Calculated properties

[HSE06+D3] Br3Rh (C2/m), at 2 gigapascals: unit cell dimension a = 6.212 Å, lattice constant b = 10.77 Å, c-axis lattice parameter = 6.171 Å, volumetric mass density = 5.811 g/cm3, average nearest-neighbour interatomic distance = 2.458 Å, minimum first-shell distance around Rh = 2.456 Å; vs expt.: Br3Rh (C2/m): a = 6.27, b = 10.85, c = 6.35 Å (cell quoted from ICSD 28245, on the paper's own axes); Br3Rh (monoclinic, C2/m) at ambient pressure: density 5.56 g/cm³
[PET-MAD-S 1.6 (machine-learned potential)] TaRh (P4/mmm): polycrystalline shear modulus in the Voigt-Reuss-Hill approximation = 62.91 GPa, isotropic Young's modulus in the Voigt–Reuss–Hill (VRH) scheme = 171.9 GPa, elastic stiffness c11 = 359.0 GPa, elastic stiffness c12 = 129.0 GPa, elastic stiffness c13 = 153.7 GPa, elastic stiffness c33 = 339.9 GPa
[HSE] CaEuGe6PdPt (Amm2): formation energy = -0.61 eV atom⁻¹
[SevenNet-l3i5 (machine-learned potential)] LaAu4ZnIn (I-4m2): formation energy = -0.53 eV atom⁻¹
[GGA-PBEsol] tetragonal S2Si (I-42d), (110) plane strained biaxially by -0.8% (remark: without LO-TO splitting): highest optical phonon frequency at Γ = 544 cm⁻¹; vs expt.: unstrained S2Si (bulk chain structure of edge-sharing tetrahedra, Ibam): highest zone-centre phonon 630 cm⁻¹ (Raman)
[SevenNet-l3i5 (machine-learned potential)] Hf2RhTi3 (R-3m): polycrystalline shear modulus in the Voigt-Reuss-Hill approximation = 31.74 GPa, isotropic Young's modulus in the Voigt–Reuss–Hill (VRH) scheme = 87.96 GPa, elastic stiffness c11 = 168.6 GPa, elastic stiffness c12 = 97.49 GPa, elastic stiffness c13 = 107.5 GPa, elastic stiffness c33 = 197.2 GPa
[r²SCAN] Br2CdCl2I2IrRb (P1): m_e* = 1.46 m_0
[optB88-vdW] Mo6Ta (R-3m): cell volume per atom = 16.1 Å^3/atom